DFT results

vdW-DF-cx predicts that wurtzite cadmium monosulfide (remark: without LO-TO splitting) has a highest optical phonon frequency at Γ of 294 cm-1. In the lab, CdS (F-43m) shows a highest zone-centre phonon of 246 cm⁻¹ (film, 4.1 nm, 100 K, in situ resonant Raman). PBE gives SrAl2TiO6 [R32] (remark: without LO-TO splitting) a highest optical phonon frequency at Γ of 794 cm-1. Stillinger-Weber (force field) gives ordered Cd0.25Hg0.75Se [P-43m] (-1.5% (001) biaxial strain) (remark: without LO-TO splitting) a highest optical phonon frequency at Γ of 236 cm-1. PBE gives zincblende aluminum monophosphide [F-43m] (remark: without LO-TO splitting) a highest optical phonon frequency at Γ of 426 cm-1. When it is measured, the zone-centre TO phonon is 54.5 meV (zincblende).